Calculated properties

K4MgZnSi2 [C2/m] / r2SCAN / net magnetic moment μ: 0.00 μB/atom
Cs2TlYI6 [Fm-3m] / an optimally tuned hybrid with spin-orbit coupling / calculated E_gap: 4.71 eV
cubic Rb₂TlAsI₆ [Fm3̄m] / r2SCAN / net magnetic moment μ: 0.00 μB/atom
monoclinic Fe₂O₃·5H₂O [C2] / r²SCAN+rVV10 / atomic volume: 8.5 Å³ per atom
orthorhombic lutetium oxide iodide [Pmmn] / r²SCAN+rVV10 / ΔEf: -2.89 eV per atom
tetragonal NaAgS [P4/nmm] / r2SCAN / ΔEf: -0.66 eV per atom
monoclinic SmCu₂O₄ [C2/c] / PBE / ΔEf: -1.62 eV per atom
tetragonal CsKMgPb [P4/nmm] / r2SCAN / atomic volume: 50.9 Å³ per atom
tetragonal ScAl₂Si [P4/nmm] / PBE / net magnetic moment μ: 0.00 μB/atom
trigonal SrThI₆ [P3̄1c] / HSE06 / calculated direct gap Eg^dir: 4.08 eV
cubic Li₄MnH₆ [Im3̄m] / HSE06 / calculated direct gap Eg^dir: 2.76 eV
stannite copper cadmium germanium selenide [I4̄2m] / r²SCAN+rVV10 / ΔEf: -0.40 eV per atom
BaFe2O4 [Ima2] / r²SCAN+U / energy of the lowest non-ferromagnetic order relative to the ferromagnetic state: -320 meV per magnetic atom
orthorhombic YPtGe₃ [Cmmm] / r2SCAN / net magnetic moment μ: 0.00 μB/atom
cubic Sr₂NiRhO₆ [Fm3̄m] / r²SCAN+U / site magnetic moment (max.): 1.70 μ_B / saturation magnetisation μ_0M_s: 0.00 T / energy of the lowest non-ferromagnetic order relative to the ferromagnetic state: -3 meV per magnetic atom
monoclinic gadolinium orthoborate [P2₁/c] / PBE / atomic volume: 10.2 Å³ per atom; vs experiment: GdBO3 (P63/mmc): volume = 12.60 Å³/atom (diffraction)
cubic LiNiSb [F4̄3m] / r2SCAN / calculated density: 6.17 g cm⁻³ / decomposition energy ΔEd (compound minus competing phases): 83 meV atom⁻¹ / atomization energy per atom: 3.29 eV per atom / DOS at EF: 0.54 per eV per atom
monoclinic ordered Rb₀.₅Na₀.₅YO₂ [P2/m] / r2SCAN / ΔEf: -2.94 eV per atom
rhombohedral LiEuS₂ [R3̄m] / r2SCAN / site magnetic moment (max.): 6.31 μ_B / saturation magnetisation μ_0M_s: 0.82 T / magnitude of the spin polarisation P at the Fermi energy: 100 % / energy of the lowest non-ferromagnetic order relative to the ferromagnetic state: 8 meV per magnetic atom
orthorhombic lithium orthotitanate [Cmcm] / r2SCAN / calculated density: 2.61 g cm⁻³ / decomposition energy ΔEd (compound minus competing phases): -5 meV atom⁻¹ / atomization energy per atom: 5.07 eV per atom
hexagonal HfBe₃B₂ [P6/mmm] / PBE / calculated density: 6.94 g cm⁻³ / decomposition energy ΔEd (compound minus competing phases): 349 meV atom⁻¹ / atomization energy per atom: 5.17 eV per atom / DOS at EF: 0.28 per eV per atom
monoclinic Cs₂MgCrCl₆ [C2/m] / r²SCANh / Eg (r2SCANh): 2.50 eV / offset of the lowest direct bandgap above the fundamental bandgap with the r2SCANh hybrid functional: 0.02 eV
LiTmF4 [I41/a] / r2SCAN (remark: 4f moments left out) / net magnetic moment μ: 0.00 μB/atom
rhombohedral NaYSe₂ [R3̄m] / HSEsol / calculated direct gap Eg^dir: 3.66 eV / calculated density: 4.50 g cm⁻³ / decomposition energy ΔEd (compound minus competing phases): -146 meV atom⁻¹
tetragonal Ta₂RuB₂ [P4/mnc] / PBE / rigidity modulus: 163 GPa / Young's modulus: 412 GPa
trigonal BeSbF₅ [P3̄m1] / r²SCAN+rVV10 / net magnetic moment μ: 0.00 μB/atom
monoclinic RbAgBr₃Cl [C2] / r²SCAN+rVV10 / net magnetic moment μ: 0.00 μB/atom
cubic Cs₂NiI₆ [Fm3̄m] / r2SCAN / atomic volume: 41.1 Å³ per atom
Tl3Bi2O4Br3 [P4/mmm] / r²SCAN+rVV10 / rigidity modulus: 20 GPa / Young's modulus: 52 GPa
orthorhombic silver(I) sulfide [Cmcm] / HSE06 / calculated E_gap: 1.68 eV; vs experiment: Ag2S (P21/c): band gap = 1.1 eV (approximate value)
rhombohedral Na₂RhTiO₆ [R3] / r2SCAN / ΔEf: -1.80 eV per atom
monoclinic K₂ZrS₃ [P2₁/m] / rev-vdW-DF2 / net magnetic moment μ: 0.00 μB/atom